Calculated properties

Calculations on Al4Ga3P7 [R3m] (R3m chemical order, 43% hetero-pairs) with DFT-LDA yield a calculated band gap of 1.44 eV. Calculations on CoO4Rh2 [Fd-3m] (under 4 GPa) with RPBE+U yield a calculated band gap of 0.99 eV. With optB86b-vdW, we obtain for HfNbO8V2 [P2] (ferromagnetic) a calculated band gap of 0.00 eV. With HSE03, we obtain for AlN3ScY [P3m1] a calculated band gap of 1.10 eV. With GW (G0W0 from PBEsol), we obtain for GeSi2 [P-3m1] (-2% biaxial strain in the (0001) plane) a calculated band gap of 0.78 eV. Calculations on C2NbTi [Imma] with DFT (r2SCAN) yield a calculated band gap of 0.00 eV. Calculations on 4H-ZnS [P63mc] (started as P63mc (form 1)) with hybrid DFT (HSE06) yield a calculated band gap of 3.44 eV. As measured, ZnS (P63mc) has a band gap of 3.85 eV (4H). Calculations on ordered Sn0.6Si0.4 [Cm] ((001) biaxial strain, ε∥ = -3%, ε⊥ = 0) with DFT (PBEsol) yield a calculated band gap of 0.00 eV. Calculations on NbS2Se2Sn [P3m1] with r2SCAN+D3(BJ) yield a calculated band gap of 0.00 eV. With DFT (PBEsol), we obtain for InAlO3 [R3] (-1.5% biaxial strain in the (0001) plane, other dimensions held) a calculated band gap of 2.79 eV. Calculations on BiNbSe4 [P2/m] ((100) biaxial strain, ε∥ = +4.5%, ε⊥ = 0) with PBE+D3(BJ) yield a calculated band gap of 0.00 eV. Calculations on spinel CoNi2S4 (+2.4% isotropic strain within the (001) plane) with DFT (r2SCAN) yield a calculated band gap of 0.00 eV. When unstrained CoNi2S4 (spinel, Fd-3m) is measured, the band gap is 0 eV (metallic, no gap). Calculations on BiIn3O6 [R3] with HSE06@PBE yield a calculated band gap of 2.79 eV. With vdW-DF-C09, we obtain for Zr4WC5 [R-3m] (+2% biaxial strain in the (0001) plane, other dimensions held) a calculated band gap of 0.00 eV. With DFT (r2SCAN), we obtain for Bi2PbSnO6 [P4/mmm] a calculated band gap of 0.00 eV. Calculations on WMoS2Se2 [Pm] (-4.5% biaxial strain in the (001) plane) with HSE06@PBE yield a calculated band gap of 1.38 eV. Experimentally, WMoS2Se2 (alloy, P63/mmc) has an optical gap of 1.74 eV (nanostructure, UV-Vis absorbance). Calculations on a two-dimensional structure of InSe (-1% in-plane biaxial strain) with WC yield a calculated band gap of 1.51 eV. Calculations on MgPbSSe [R3m] (under 4 GPa) with HSE06@PBE (remark: doubtful: the step to a band edge, which was taken from another method's bands, may not hold here) yield a calculated band gap of 2.26 eV. With DFT-LDA, we obtain for Zn2SnSiO6 [P21/c] a calculated band gap of 2.22 eV. With DFT (PBEsol), we obtain for GeSi7 [Pmm2] a calculated band gap of 0.41 eV. With PBE0@PBE, we obtain for wurtzite CSi ((0001) biaxial strain, ε∥ = +1.5%, ε⊥ = 0) a calculated band gap of 3.96 eV. As measured, unstrained CSi (2H, P63mc) has a band gap of 3.2 eV. With DFT (PBEsol), we obtain for Mo3P [I-42m] ([100] axis strained by +1.6%, remaining dimensions unchanged) a calculated band gap of 0.00 eV. In experiments on unstrained Mo3P (I-42m), the band gap is 0 eV (a metal, no gap). Calculations on AlBi3Ga3P [Cm] with DFT (r2SCAN) yield a calculated band gap of 0.00 eV. With hybrid DFT (HSE06), we obtain for F6Rb2Ru [P-3m1] (remark: doubtful: the run may have ended in a false, metastable or unconverged electronic or spin state) a calculated band gap of 0.00 eV.